First-principles data

formula, space group, case, functional, remark, result, observed
Cd6MgSeTe6, #160, "Cl_Se defect, 1/4 substitution", r²SCAN+rVV10, -, computed largest gap near E_F 1.012 eV; computed E_LUMO − E_HOMO 0.000 eV, -
2H-ScCuO2, P63/mmc, "Fe substituting for Sc, 1 in 8", DFT-HSE06, -, computed largest gap near E_F 2.399 eV; computed E_LUMO − E_HOMO 2.399 eV; net spin magnetisation per cell 5 μ_B; maximum site-projected spin moment 4.195 μ_B, "undoped ScCuO2 (3-layer polytype, R-3m): optical gap 3.88 eV (powder, UV-vis absorption spectra)"
Sr2SbSnAs, P-1, "neutral Sb vacancy, 30-atom cell", DFT-HSE06, -, computed largest gap near E_F 0.319 eV; computed E_LUMO − E_HOMO 0.000 eV, -
Pb6Se5Te, #164, "Na_Pb defect (site 1 of 3), 1/18 substitution", HLE17, -, computed largest gap near E_F 1.360 eV; computed E_LUMO − E_HOMO 0.000 eV, -
TlNaFr2F6, #225, "neutral V_Tl defect, 40-atom host supercell", r²SCAN+D4, -, computed largest gap near E_F 4.308 eV, -
ZnAl6SnN8, P-42m, -, evGW0@r²SCAN, -, computed largest gap near E_F 3.801 eV; computed E_LUMO − E_HOMO 3.801 eV, -
8H-SiC, P63mc, "Br substituting for C (site 3 of 4), 3.12% Br", DFT (LDA), -, computed largest gap near E_F 1.088 eV; computed E_LUMO − E_HOMO 0.000 eV, "undoped SiC (8H, P63mc): band gap 2.86 eV (indirect, exciton gap)"
zinc metagermanate, #62, "Ti_Ge defect, 1/8 substitution", DFT-r2SCAN, -, computed largest gap near E_F 3.087 eV; computed E_LUMO − E_HOMO 3.087 eV, -
trirutile-type nickel tantalate, -, "Ag_Ni defect, 1/4 substitution", DFT-r2SCAN, "doubtful: the moment doesn't fit the electron count, so bands are partly filled on this k-mesh", computed largest gap near E_F 1.710 eV; computed E_LUMO − E_HOMO 0.000 eV, -
ilmenite nickel(II) titanate, -, -, DFT-HSE06, not the ground state, computed largest gap near E_F 4.081 eV; computed E_LUMO − E_HOMO 4.081 eV; maximum site-projected spin moment 1.740 μ_B, "ordered moment 2.3 μB (for Ni, neutron diffraction)"
thortveitite-type yttrium pyrosilicate, -, "Cr_Si defect, x_Cr = 10%", DFT-PBEsol, doubtful, computed largest gap near E_F 2.020 eV, -
NbNaS6, #9, -, DD-RSH-CAM, -, computed largest gap near E_F 3.120 eV; computed E_LUMO − E_HOMO 3.120 eV, -
2H-zinc sulphide, -, "Zr_Zn defect, 1/18 substitution", DFT-HSE06, -, computed largest gap near E_F 2.695 eV; computed E_LUMO − E_HOMO 0.603 eV; net spin magnetisation per cell 2 μ_B; maximum site-projected spin moment 1.060 μ_B, "undoped ZnS (2H, P63mc): band gap 3.91 eV (2 K, gap at Gamma)"
open-framework silicon (Si24), #63, -, WC, -, computed largest gap near E_F 0.415 eV; computed E_LUMO − E_HOMO 0.415 eV, "band gap 1.3 eV (open-framework Si24, quasidirect)"
BSF, #38, "neutral V_S defect, 24-atom host supercell", N12, -, computed largest gap near E_F 2.829 eV; computed E_LUMO − E_HOMO 2.829 eV, -
Ga2Zn3Ge3N8, #81, "neutral V_Ga defect (site 2 of 2), 32-atom host supercell", DFT (LDA), "doubtful: the moment doesn't fit the electron count, so bands are partly filled on this k-mesh", computed largest gap near E_F 1.476 eV; computed E_LUMO − E_HOMO 0.000 eV, -
Rb2PdCl4F2, C2/m, "Co substituting for Pd, 1 in 4", RS-DDH, doubtful, computed largest gap near E_F 2.119 eV, -
CuC4NH3I, #2, "Au_Cu defect, 1/4 substitution", HSE06+D3(BJ), -, computed largest gap near E_F 1.966 eV; computed E_LUMO − E_HOMO 1.966 eV, "undoped CuC4NH3I (P-1): optical gap 2.28 eV (powder, diffuse reflectance)"
W2RuSe4, P-1, "Br substituting for Se (site 3 of 4), 1 in 16", DFT-HSE06, -, computed largest gap near E_F 0.975 eV; computed E_LUMO − E_HOMO 0.000 eV, -
ordered RbCuS0.5Te0.5, #38, "neutral Cu_Te defect, 36-atom host supercell", RS-DDH, -, computed largest gap near E_F 1.745 eV; computed E_LUMO − E_HOMO 1.745 eV; net spin magnetisation per cell 1 μ_B; maximum site-projected spin moment 0.101 μ_B, -
SiSTe, #2, -, OFR2, -, computed largest gap near E_F 1.826 eV; computed E_LUMO − E_HOMO 1.826 eV, -
Sr2RbO6I, #148, "S_I defect, 1/4 substitution", DD-r²SCANH, -, computed largest gap near E_F 3.006 eV; computed E_LUMO − E_HOMO 2.575 eV; net spin magnetisation per cell 1 μ_B; maximum site-projected spin moment 0.172 μ_B, -
AlK2H5, #123, "Sn_Al defect, 1/4 substitution", DFT (LDA), -, computed largest gap near E_F 0.998 eV; computed E_LUMO − E_HOMO 0.000 eV, -
ordered Ga0.5Al0.5As0.5Sb0.5, #156, "Bi_Sb defect (next to 4 Ga), 1/9 substitution", PBE0, doubtful, computed largest gap near E_F 0.957 eV, -